Q: What does PBE give for Bi on the La site in orthorhombic lanthanum aluminium oxide (space group Imma, orthorhombic) (1 in 8) (remark: doubtful: it includes the strain energy of another functional's geometry)?
A: The substitution energy is 6.46 eV.

Q: What does LDA give for a (001) slab of monoclinic InGaS3 (space group C2/m, monoclinic) (14.0 Å film) (remark: doubtful: it includes the strain energy of another functional's geometry)?
A: The surface energy is 0.90 J/m2.

Task: estimate the r2SCAN+rVV10 result for rhombohedral SnGeSeTe (space group R3m, rhombohedral) (remark: doubtful: it includes the strain energy of another functional's geometry).
Answer: energy of formation -0.23 eV/atom

Task: estimate the PBEsol result for a (10-10) slab of trigonal diiron silicide (space group P-3m1, trigonal) (10.1 Å film).
Answer: density of states within about 0.2 eV of the Fermi level 0.772 states/eV per atom, spin polarisation near the Fermi level -1.45 % and largest spin moment on one atom 2.476 μB

Q: What does RPBE give for a neutral Al vacancy in TiRhCoAl (space group P4mm) (32-atom cell, from the pure elements) (remark: doubtful: it includes the strain energy of another functional's geometry)?
A: The defect formation energy is 1.75 eV.

Task: estimate the HSEsol result for TiSiN2O (space group Cc).
Answer: calculated band gap 3.62 eV

Q: What does PBEsol give for a (110) slab of tetragonal La3PTe2 (space group I4/mmm, tetragonal) (6.3 Å film)?
A: The mean distance to the nearest neighbour is 2.970 Å, the distance between the film's outermost nuclei is 3.694 Å and the shortest distance between two atoms is 2.833 Å.

Task: estimate the LDA result for neutral interstitial P in trigonal ordered In0.25Al0.75P (space group P3m1, trigonal) (32-atom cell, from the pure elements) (remark: doubtful: it includes the strain energy of another functional's geometry).
Answer: defect formation energy 2.60 eV

Q: What does r2SCAN+D3(BJ)-ATM give for a neutral Si vacancy defect in orthorhombic ordered Sn0.5Si0.5O2 (space group C2221, orthorhombic) (24-atom cell)?
A: The net spin moment of the cell is 4 μB and the largest spin moment on one atom is 1.112 μB.

Task: estimate the PBE result for a (010) slab of orthorhombic Mg2ZnO3 (space group Immm, orthorhombic) (8.5 Å film).
Answer: ionization energy 5.05 eV

Task: estimate the rigid-ion Morse (force field) result for orthorhombic Sn2TiSiO8 (space group Immm, orthorhombic).
Answer: shear modulus (Hill average) 120.7 GPa, Young's modulus (Hill average) 309.8 GPa, highest zone-centre vibration of the computed cell 918.5 cm⁻¹, energy of mixing from SnSiO4 and SnTiO4 in the Cmmm structure 18.42 meV/atom, Poisson's ratio (Hill average) 0.283 and longitudinal speed of sound in a polycrystal 8.337 km/s

Q: What does r2SCAN give for dyscrasite (Ag3Sb) (space group Pmm2, orthorhombic)?
A: The volume is 19.7 Å³/atom.
Experiment gives Ag3Sb (Pmm2) a volume of 18.69 Å³/atom (diffraction).